DFT results

Compound	Symmetry	Case	observed	Functional	Remark	Volume [Å³ per atom]
ordered Mg0.75Zn0.25O	Pm-3m, no. 221	-0.5% strain applied along the [110] axis	-	PET-OMat-S (machine-learned potential)	-	9.8
ordered Ba0.5Ca0.5SnO3	Fm-3m, no. 225	-	-	PBE	-	14.1
AlGa2In3Sb6	P3m1, no. 156	-	-	PET-OMat-S+D3(BJ) (machine-learned potential)	-	32.0
CoNi3Si8	Cmmm	-	-	r2SCAN	-	12.8
MnFePt6	P4/mmm	+3% biaxial strain in the (001) plane	-	PET-OMat-S (machine-learned potential)	-	15.4
Cs2NiO2	I4/mmm, no. 139	-	-	SevenNet-l3i5+D3(BJ) (machine-learned potential)	-	26.4
β-MnO2	-	-	volume 9.30 Å³/atom (diffraction)	CHGNet 0.3.0 (machine-learned potential)	not the ground state	9.8
BaO3Ta	Pm-3m, no. 221	-	-	SCAN	-	13.7
L10 FePt	P4/mmm	-	volume 13.80 Å³/atom (diffraction)	PBE+rVV10L	-	13.8
Ca2Ge3H2Zn	Pm, no. 6	(100) biaxial strain, ε = +1.6%	-	PBEsol	-	17.8
rocksalt NV	-	-	volume 8.79 Å³/atom (diffraction)	PBE	-	8.7
Pt2Cu3Al5	P4/mmm	-0.75% biaxial strain in the (001) plane	-	PET-OMat-S (machine-learned potential)	-	13.9